Sn4Pt in Ccce, biaxial ε∥ = -0.75%, (001) plane by LDA -> average volume per atom 22.7 Å³/atom; vs expt.: unstrained Sn4Pt (Ccce): volume 23.39 Å³/atom (diffraction)
Mg3H4O5 in P-3m1, uniaxial strain ε = +1.6% along [1-100] by PBEsol+D3 -> hole effective mass mh* harmonically averaged over directions 1.186 m_0
PtCo2Ir in I-4m2, biaxial ε∥ = -1%, (100) plane by GGA-PBEsol -> net magnetic moment μ 0.74 Bohr magnetons per atom
MnMoCS in P-6m2 by GGA-PBE -> formation energy per atom -0.16 eV atom⁻¹
FeScGe in P-62m, magnetic ordering: ferromagnetic by LAK (remark: doubtful: it includes the strain energy of another functional's geometry) -> formation energy per atom -0.46 eV atom⁻¹
Ti2LaKO6 in Amm2, at a pressure of 8 GPa by GGA-PBE -> longest O–X distance (X = first-shell neighbor) 2.005 Å, ΔV/V0 -4.772 %
CuPt-ordered Ga0.5Al0.5As, uniaxial strain ε = +3% along [0001] by GGA-PBE -> total energy per atom referenced to zero strain 7.771 meV per atom, σ (uniaxial, tension positive) 3.488 GPa
ScCuSiO4 in I212121, at a pressure of 3 GPa by optB88-vdW -> hole effective mass mh* harmonically averaged over directions 3.219 m_0